15R-SiC in R3m | PBEsol | a-axis length 3.079 angstrom | unit-cell parameter c 37.77 angstrom | density 3.221 g/cm^3 | ⟨dNN⟩ 1.885 angstrom | minimum distance from Si to any other atom 1.884 angstrom [experimental value: a = 3.07 Å (15R, 298 K), density = 3.21 g/cm³ (15R)]
HfFeCo3Ni3 in P4mm, no. 99 | LDA | average DOS within approximately ±0.2 eV of the Fermi level 0.933 states/eV per atom | spin polarisation in the vicinity of the Fermi level -52.18 % | largest on-site spin moment 2.712 μ_B
Y3Sc2GaN6 in Cm, no. 8 | SevenNet-0 (machine-learned potential) (remark: without LO-TO splitting) | highest phonon wavenumber at q = 0 (without LO–TO splitting) 608 1/cm
TaNbC2 in P-6m2, no. 187, +1.6% biaxial strain in the (0001) plane | PBEsol | lowest optical phonon frequency at Γ (imaginary shown as negative) 203.6 1/cm
cubic perovskite caesium tin iodide, -2% uniaxial strain along [001] | r²SCAN | mean atomic volume 47.9 Å³/atom [experimental value: unstrained CsSnI3 (Pnma): volume = 43.59 Å³/atom (300 K, diffraction)]
MnCo in Pm-3m, no. 221 | vdW-DF-cx | K0 214 GPa
potassium dichloroargentate(I) in P-3m1, no. 164, on the lattice of RbAgCl2 | r²SCAN | ⟨dNN⟩ 2.947 angstrom | mean K-site bond distance (CN = 8) 3.294 angstrom
NaTiO2 in R-3m, no. 166 | PBEsol | density 3.292 g/cm^3 | ⟨dNN⟩ 2.083 angstrom | a-axis length 3.018 angstrom | unit-cell parameter c 19.74 angstrom | mean Na-site bond distance (CN = 2) 2.258 angstrom [experimental value: a = 3.045, c = 16.262 Å (295 K, powder diffraction)]
GaAlBN3 in P3m1, no. 156 | PET-OMat-S (machine-learned potential) | mean atomic volume 9.5 Å³/atom
CrPb in P63/mmc, no. 194 | MACE-MPA-0 (machine-learned potential) (remark: not the ground state; doubtful: it relaxed to a cell whose proportions differ from the given one's by over 8%) | mean atomic volume 24.1 Å³/atom
W2MoSi6 in C2/m, no. 12 | PBE (remark: doubtful) | average DOS within approximately ±0.2 eV of the Fermi level 0.089 states/eV per atom
Sn2GePb in Pm, no. 6 | PBE | density 6.180 g/cm^3 | ⟨dNN⟩ 2.762 angstrom | a-axis length 8.011 angstrom | b-axis length 4.587 angstrom | unit-cell parameter c 11.35 angstrom | angle between the a and c axes of the conventional cell 90.31 degrees
InGaAl2AsSb3 in Pm, no. 6 | r²SCAN | shortest As–X distance (X in the first shell) 2.507 angstrom | maximum distance from As to its first-shell neighbors 2.565 angstrom
HfPtS4 in P2/m, no. 10, +2% biaxial strain in the (100) plane | GW (G₀W₀@PBE) (remark: doubtful: the step to a band edge, which was taken from another method's bands, may not hold here) | calculated minimum direct band gap 1.489 eV
Pb2Sn4S3Se3 in P2/m, no. 10, +1.6% biaxial strain in the (001) plane, other dimensions held | PBEsol | elastic strain energy 4.907 meV per atom | average in-plane stress (σxx + σyy)/2 (tensile > 0) 1.907 GPa
trilithium phosphide in Fm-3m, no. 225 | r2SCAN0 | calculated minimum direct band gap 5.331 eV